Computed values

DFT-PBEsol run on Hf2TaNbGe2 (Immm), +3% shear strain between [001] and [010] finished: DOS within ~0.2 eV of EF = 0.459 states/eV per atom, ΔE vs. the undeformed cell = 4.021 meV per atom, shear stress = 2.393 GPa
DFT-HSE06 run on delafossite ScCuO2 (R-3m), +1.5% biaxial strain parallel to (11-20), zero out-of-plane strain finished: calculated bandgap = 3.6 eV; vs measured: unstrained ScCuO2 (3-layer polytype, R-3m): optical gap 3.88 eV (powder, UV-vis absorption spectra)
OFR2 run on GaAl3N4 (P-4m2), under biaxial strain of -1.2% in the (001) plane finished: volume = 11 Å³/atom
r²SCAN+rVV10 run on La2Ni2Zn (Immm) finished: ΔEf = -0.3 eV/atom